According to TASK, the Ba1 Ca1 Pb1(101) surface [P4/nmm] (t_film = 17.8 Å) has a conduction band minimum below the vacuum level of 3.2 eV. According to HSE12, the Bi2 Ca1 Li2 Na2(11-20) surface [R-3m] (t_film = 12.3 Å) has a conduction band minimum below the vacuum level of 3.0 eV. According to PBEsol, the Cd1 Hg4 Se3 Te2(100) surface [Imm2] (t_film = 6.7 Å) has a conduction band minimum below the vacuum level of 4.5 eV. According to PBEsol, the (010) surface of MgCdSeTe [Cc] (17.6 Å film) has a conduction band minimum below the vacuum level of 4.1 eV. According to r2SCAN, the As1 Bi1 S3(010) surface [Pnma] (t_film = 5.7 Å) has a conduction band minimum below the vacuum level of 4.4 eV. Experimentally, SiO2 (amorphous) has an electron affinity of 0.9 eV (300 K, approximate). According to HISS, the cristobalite SiO2(101) surface [P41212] (t_film = 4.1 Å) has a conduction band minimum below the vacuum level of 1.9 eV. According to HISS, the Al2 Ga3 P5(100) surface [Imm2] (t_film = 7.7 Å) has a conduction band minimum below the vacuum level of 4.0 eV. At the LDA level, a sheet of Ge4Se3Te [P21/m] (1 layer) (remark: doubtful: it relaxed to a cell whose proportions differ from the given one's by over 8%) shows a conduction band minimum below the vacuum level of 3.6 eV. At the HSE06 level, a free-standing 2D crystal of Hf2 S1 Se3 shows a conduction band minimum below the vacuum level of 4.8 eV. According to r2SCAN, the C2 Co1 La1(010) surface [Cc] (t_film = 5.4 Å) has a conduction band minimum below the vacuum level of 2.6 eV. According to TM, the Ag2 Se1(100) surface [Pnma] (t_film = 10.5 Å) (remark: doubtful: the cells may differ in a second way, such as a distortion that only some of them made, so their differences needn't come from the stated change) has a conduction band minimum below the vacuum level of 4.7 eV. According to r2SCAN, the (11-20) surface of Mg2Zn3Se4Te [R3m] (8.2 Å film) has a conduction band minimum below the vacuum level of 3.4 eV. In experiments on S1 Sn1 (orthorhombic (GeS-type, Pnma)), the electron affinity is 3.78 eV ((100) face, photoemission plus optical absorption). According to HISS, the S1 Sn1(100) surface [I4/m] (t_film = 16.6 Å) has a conduction band minimum below the vacuum level of 3.8 eV. According to r2SCAN, a (010) film of Al5P3As2 (about 8 Å thick ({110} on the underlying cubic axes)) has a conduction band minimum below the vacuum level of 4.2 eV. According to LDA, the (010) surface of In5NP3As [Cm] (4.0 Å film) has a conduction band minimum below the vacuum level of 4.0 eV. At the PBEsol level, the Cl2 Cu1 K1(10-10) surface [R-3m] (t_film = 9.8 Å) shows a conduction band minimum below the vacuum level of 3.0 eV.